[r2SCAN] tetragonal scheelite BiVO4 (I41/a), Re substituting for V, 1 in 4: calculated largest energy gap near the Fermi level = 1.122 eV, calculated HOMO-LUMO energy gap ΔE_HL = 0.000 eV
[r²SCAN+D3(BJ)-ATM] Ba2CN2Br2 (C2/m, #12), Se substituting for Br, site fraction 1/8: calculated largest energy gap near the Fermi level = 3.825 eV, calculated HOMO-LUMO energy gap ΔE_HL = 0.375 eV
[HSE06] BaSrAl4O8 (P-31m), neutral Al interstitial, 42-atom cell: calculated largest energy gap near the Fermi level = 2.523 eV, calculated HOMO-LUMO energy gap ΔE_HL = 1.534 eV, total spin magnetic moment of the cell = 1 Bohr magnetons, largest atomic spin magnetic moment = 0.101 Bohr magnetons
[PBEsol] Gd2Sn2O7 (Fd-3m, #227), Si substituting for O (next to 4 Gd), site fraction 1/28: calculated largest energy gap near the Fermi level = 1.032 eV, calculated HOMO-LUMO energy gap ΔE_HL = 0.090 eV [experiment: undoped Gd2Sn2O7 (Fd-3m): band gap 4.9 eV (experimental value quoted from Pei et al.)]